With r²SCAN, we obtain for Zr3ZnS (space group Cmcm) a magnetic moment of 0.00 μ_B/atom.
Calculations on C1b NiMnSb with r²SCAN yield a volume of 17.0 Å^3/atom. Experiment gives NiMnSb (F-43m) a volume of 17.23 Å³/atom (diffraction).
Calculations on Ba$_{3}$SbBO$_{3}$ (space group P6$_{3}$/mmc, hexagonal) with perturbation theory (r²SCAN) yield an AMSET input high-frequency relative permittivity of 5.0.
Calculations on Ga4GeSb2Se (space group I-42m) with Boltzmann equation in r²SCAN+rVV10 yield a ratio of coherence conductivity κ$_{c}$ to total lattice thermal conductivity κ$_{L}$ at 300 K (BTE with the r2SCAN functional) of 1.15 %, a κ$_{L}$ anisotropy (max/min) at 300 K from the r²SCAN phonon BTE of 1.09, a minimum principal component of κ$_{ph}$(300 K) from the BTE at the r²SCAN level of 9.32 W m-1 K-1, an average relative linewidth ⟨Γ/ω⟩ at 300 K from the r2SCAN phonon Boltzmann equation of 0.86 % and an average κ$_{L}$ at 300 K (BTE, r2SCAN) of 9.91 W m-1 K-1.
Calculations on MgCd2Se3 (space group Imm2) with a photodiode's simulation (drift-diffusion, with HSE06's gap and carriers and r²SCAN+rVV10's spectrum) (remark: for evenly absorbed light, since the calculation absorbs none) yield a PD bandwidth of 8.65 GHz and a photocurrent density at saturation of 2314.7 A/cm².
Calculations on CuGeAsTe (space group Pca2$_{1}$, orthorhombic) with HSE06 yield a calculated direct gap E$_{g}$^dir of 0.37 eV.
Calculations on MgCd4S5 (space group I-4) with r²SCAN+rVV10 yield a mass density of 4.30 g/cm^3, a formation energy ΔE$_{cp}$ relative to the most competing phases of 14 meV per atom and a cohesion energy of 3.21 eV/atom.
With r²SCAN+rVV10, we obtain for InKTe$_{2}$ (space group I4/mcm, tetragonal) a lattice thermal conductivity along the a axis at 300 K from the Boltzmann transport equation with r2SCAN of 1.10 W m-1 K-1, a b-axis lattice thermal conductivity at 300 K from the Boltzmann transport equation with r2SCAN of 1.10 W m-1 K-1, a c-axis lattice thermal conductivity at 300 K from the Boltzmann transport equation with r2SCAN of 3.10 W m-1 K-1, a phonon mean free path at 50% cumulative lattice thermal conductivity at 300 K (BTE, r2SCAN) of 22.5 nm, a Tr(κ$_{L}$)/3 of the isotopically pure material at 300 K (BTE, r2SCAN functional) of 1.78 W m-1 K-1 and a 4-phonon to total scattering rate ratio for heat-carrying modes (phonon BTE, r2SCAN, 300 K) of 13.0 %.